Within DFT-PBEsol, MgRh₂NiC (P4/mmm, #123) ((110) biaxial strain, ε = -0.8%) (remark: without LO-TO splitting) is found to have a maximum zone-center phonon frequency (no LO-TO splitting) of 596 cm-1.
Ru₂CuAl₃ (P4/mmm, #123) was studied in SevenNet-l3i5 (machine-learned potential) (remark: without LO-TO splitting), where its maximum zone-center phonon frequency (no LO-TO splitting) equals 387 cm-1.
Within DFT (r2SCAN), Sc₄InN₅ (Immm, #71) (remark: without LO-TO splitting) is found to have a maximum zone-center phonon frequency (no LO-TO splitting) of 636 cm-1.
rock-salt niobium carbide (ε_[111] = +2.25%, uniaxial) was studied in DFT-PBEsol (remark: without LO-TO splitting), where its maximum zone-center phonon frequency (no LO-TO splitting) equals 530 cm-1. Experimentally, unstrained NbC (Fm-3m) has a zone-centre TO phonon of 17 THz (zone-centre optical mode, TO and LO not distinguished).
marcasite iron disulfide (Pnnm, #58) (under an applied pressure of 8 GPa) was studied in DFT-PBEsol (remark: without LO-TO splitting), where its maximum zone-center phonon frequency (no LO-TO splitting) equals 510 cm-1. In experiments on FeS2 (Pnnm) at ambient pressure, the highest zone-centre phonon is 455 cm⁻¹ (Raman scattering).
AgInTe2 (I-42d) (at 2 GPa) was studied in DFT-PBEsol (remark: without LO-TO splitting), where its maximum zone-center phonon frequency (no LO-TO splitting) equals 177 cm-1. As measured, AgInTe2 (I-42d) at ambient pressure has a highest zone-centre phonon of 168 cm⁻¹ (far-infrared reflectivity).
Within HISS+SOC, Si₃Ge₃N₈ (R3̄m, #166) (in the Zr₃Si₃N₈ lattice) (remark: without LO-TO splitting) is found to have a maximum zone-center phonon frequency (no LO-TO splitting) of 767 cm-1.
Within DFT (LDA), gamma-germanium nitride (remark: without LO-TO splitting) is found to have a maximum zone-center phonon frequency (no LO-TO splitting) of 862 cm-1. In experiments on it, the highest zone-centre phonon is 856 cm⁻¹ (powder, Raman spectroscopy).
Within PET-OMAD-S (machine-learned potential), CsTl2I3 (P-3m1) (on the lattice of CsK2I3) (remark: without LO-TO splitting) is found to have a maximum zone-center phonon frequency (no LO-TO splitting) of 75 cm-1.
Y₂C₃N₆ (C2/m, #12) ((001) biaxial strain, ε = -3%) was studied in PET-OMAD-S (machine-learned potential) (remark: without LO-TO splitting), where its maximum zone-center phonon frequency (no LO-TO splitting) equals 2109 cm-1.
SrRhF₆ (R3̄, #148) was studied in SevenNet-l3i5 (machine-learned potential) (remark: without LO-TO splitting), where its maximum zone-center phonon frequency (no LO-TO splitting) equals 566 cm-1.
Within vdW-DF-cx, NiO2 (P63mc) (-0.75% biaxial strain in the (0001) plane) (remark: doubtful: it relaxed to a cell whose proportions differ from the given one's by over 8%; without LO-TO splitting) is found to have a maximum zone-center phonon frequency (no LO-TO splitting) of 666 cm-1.